{"compound": "GeTa4O12", "space_group": "I-4", "method": "r²SCAN", "volume [Å³/atom]": 13}
{"compound": "Au2TiIn", "space_group": "Fm-3m", "method": "r²SCAN", "volume [Å³/atom]": 18, "observed": "volume = 17.38 Å³/atom (diffraction)"}
{"compound": "Ta8CoTe", "space_group": "P4/nmm", "method": "r²SCAN+rVV10", "volume [Å³/atom]": 18}
{"compound": "BaZn2Ge2", "space_group": "I4/mmm", "method": "r²SCAN+rVV10", "volume [Å³/atom]": 21}
{"compound": "RbVTcO5", "space_group": "C2/c", "method": "r²SCAN+U", "volume [Å³/atom]": 14}
{"compound": "BaBi2Te4", "space_group": "I-42d", "method": "r²SCAN+rVV10", "volume [Å³/atom]": 36}
{"compound": "ScPd6Bi", "space_group": "Fm-3m", "method": "r²SCAN", "volume [Å³/atom]": 16}
{"compound": "calcite-type AlBO3", "space_group": "R-3c", "method": "PBE", "volume [Å³/atom]": 8, "observed": "volume = 7.91 Å³/atom (diffraction)"}
{"compound": "K2TcOCl4", "space_group": "P4/mmm", "method": "r²SCAN+rVV10", "volume [Å³/atom]": 24}
{"compound": "Ti3TaC4", "space_group": "I4/mmm", "method": "r²SCAN", "volume [Å³/atom]": 10}
{"compound": "Tl3Ag5Te4", "space_group": "Pm", "method": "PBE", "volume [Å³/atom]": 30}
{"compound": "hP12-WB2", "space_group": "P63/mmc", "method": "r²SCAN", "volume [Å³/atom]": 9, "observed": "volume = 8.91 Å³/atom (diffraction)"}
{"compound": "LuMgGa", "space_group": "P-62m", "method": "r²SCAN", "volume [Å³/atom]": 21}
{"compound": "Ge2SiO6", "space_group": "C2", "method": "r²SCAN", "volume [Å³/atom]": 13}
{"compound": "Li2MgGe", "space_group": "P4/mmm", "method": "r²SCAN", "volume [Å³/atom]": 17}
{"compound": "Cs5NaAs2", "space_group": "R-3m", "method": "r²SCAN+rVV10", "volume [Å³/atom]": 42}
{"compound": "YIrSb", "space_group": "Pnma", "method": "r²SCAN", "volume [Å³/atom]": 21}
{"compound": "SrAg2TiSe4", "space_group": "I222", "method": "HSEsol", "volume [Å³/atom]": 25}
{"compound": "ZrMn", "space_group": "P4/mmm", "method": "r²SCAN", "volume [Å³/atom]": 19}
{"compound": "MgIn3", "space_group": "Pm-3m", "method": "r²SCAN", "volume [Å³/atom]": 24}
{"compound": "Li2Y3Mn2Te8", "space_group": "P-3m1", "method": "PBE", "volume [Å³/atom]": 31}
{"compound": "SrBiO2I", "space_group": "Cmcm", "method": "r²SCAN+rVV10", "volume [Å³/atom]": 23, "observed": "volume = 22.80 Å³/atom (diffraction)"}
{"compound": "Mg3Ti4V2N9", "space_group": "I41/a", "system": "non-spin-polarized", "method": "r²SCAN", "volume [Å³/atom]": 9}
{"compound": "Ta3O7F", "space_group": "Cmm2", "method": "r²SCAN", "volume [Å³/atom]": 12}